With HSE06+D3(BJ), we obtain for Bi2TeI (R-3m) ((0001) biaxial strain, ε = -3.6%) a computed smallest direct gap of 0.286 eV.
Calculations on SnCdO2 (P4mm) with HSE06@PBE yield a computed smallest direct gap of 1.467 eV.
Calculations on Sb2Te3 (Pnma) (-2.4% uniaxial strain along [001]) with optB88-vdW yield a computed smallest direct gap of 0.307 eV.
With PBE0@PBE, we obtain for CdSnS2 (R3m) (+0.75% [1-100] uniaxial strain) a computed smallest direct gap of 1.258 eV.
With HSE06@PBE, we obtain for GaB2AsSb2 (Imm2) a computed smallest direct gap of 1.871 eV.
Calculations on MgLa2O4 (I4/mmm) ((001) biaxial strain, ε = +1.6%) with GW (G0W0 from PBE) yield a computed smallest direct gap of 4.317 eV.
Calculations on YScGaN3 (P3m1) (on the lattice of YScInN3) with B3LYP yield a computed smallest direct gap of 3.379 eV.
With GW (G0W0 from PBE), we obtain for InVO4 (Cmmm) a computed smallest direct gap of 1.629 eV.
With rSCAN, we obtain for cubic Ca3PCl3 a computed smallest direct gap of 2.254 eV.
Experimentally, unstrained TiO2 (rutile, P42/mnm) has a smallest direct gap of 3.2 eV. Calculations on rutile TiO2 (P4_2/mnm) ((001) biaxial strain, ε = +0.5%) with PBE0 yield a computed smallest direct gap of 4.082 eV.
With DFT (PBE), we obtain for HfTiO4 (P2/c) (-0.5% [001] uniaxial strain) a computed smallest direct gap of 3.129 eV.
With GW (G0W0 from PBE), we obtain for MoSeTe (P-6m2) ((0001) biaxial strain, ε = -4.5%) a computed smallest direct gap of 1.075 eV.
Calculations on MgS (P3m1) with PBE+D3(BJ) yield a computed smallest direct gap of 3.359 eV.
Calculations on Al2AsP (P-4m2) (with the lattice vectors of Ga2AsP) with PBE0 yield a computed smallest direct gap of 2.884 eV.
Calculations on Si2N2O (Cmc2_1) with HSE06 hybrid DFT yield a computed smallest direct gap of 6.450 eV.
In the lab, GaSe (P63/mmc) shows a smallest direct gap of 1.97 eV (powder, diffuse reflectance). Calculations on β-GaSe (P6_3/mmc) with HSE06@PBE yield a computed smallest direct gap of 1.600 eV.
With DFT-LDA, we obtain for GaAlN2 (P3m1) ((0001) biaxial strain, ε = +2.25%) a computed smallest direct gap of 2.424 eV.
Calculations on InScN2 (P3m1) (+1% [1-100] uniaxial strain) with DFT (PBEsol) yield a computed smallest direct gap of 1.395 eV.
Calculations on InGaAl3N5 (R3m) ((0001) biaxial strain, ε = -2%) with r2SCAN meta-GGA yield a computed smallest direct gap of 1.466 eV.
Experiment gives BN (hexagonal (layered), P63/mmc) a smallest direct gap of 6.42 eV (film, 300 K, photocurrent excitation spectroscopy). Calculations on hexagonal BN ((0001) biaxial strain, ε = -1.5%) with rev-vdW-DF2 yield a computed smallest direct gap of 3.691 eV.
Measurements on unstrained InP (cubic, F-43m) find a band gap of 1.34 eV (293 K). Calculations on zinc-blende InP (F-43m) (+2.4% biaxial strain in the (001) plane) with RPBE yield a computed smallest direct gap of 0.503 eV.
Calculations on SnSi3O8 (C2/m) ((100) biaxial strain, ε = -0.5%) with r2SCAN meta-GGA yield a computed smallest direct gap of 4.385 eV.
Experimentally, AgCl (Fm-3m) has a smallest direct gap of 5.1 eV (roughly, at an unstated temperature, from the absorption edge). With HSE06@PBE, we obtain for TlI-type AgCl a computed smallest direct gap of 3.443 eV.
Calculations on In4Ga4SSe7 (Pm) (-1.2% uniaxial strain along [010]) with r2SCAN+D3(BJ) yield a computed smallest direct gap of 1.037 eV.
Calculations on PbZrO3 (Pm-3m) (with the lattice vectors of PbTiO3) with PBE0 yield a computed smallest direct gap of 4.144 eV.
Calculations on LiScF4 (R-3m) (at 7.5 GPa) with AM05 yield a computed smallest direct gap of 5.834 eV.
Calculations on Zr2GeSiO8 (P-4m2) ((100) plane strained biaxially by +3%, remaining dimensions unchanged) with PBE0@PBE yield a computed smallest direct gap of 6.956 eV.
In experiments on Cd2ZnSe3 (alloy, P63mc), the band gap is 1.99 eV (295 K, photoluminescence). Calculations on Cd2ZnSe3 (P3m1) with GW (G0W0 from LDA) yield a computed smallest direct gap of 1.154 eV.
Experiment gives unstrained Ba2YNbO6 (Fm-3m) a band gap of 3.8 eV (powder, diffuse reflectance). With r2SCAN meta-GGA, we obtain for double perovskite Ba2YNbO6 ((110) biaxial strain, ε = +1.5%) a computed smallest direct gap of 3.397 eV.
Calculations on Mg2SnGeO6 (Cm) ((100) biaxial strain, ε = -1%) with DFT (PBEsol) yield a computed smallest direct gap of 0.611 eV.
With HSE06 hybrid DFT, we obtain for Mg3SSeTe (P3m1) a computed smallest direct gap of 2.258 eV.
When SiO2 (P42/mnm) is measured, the optical gap is 8.75 eV (single crystal, 290 K, optical absorption threshold). With PBEsol+D3, we obtain for low cristobalite (SiO2) a computed smallest direct gap of 5.585 eV.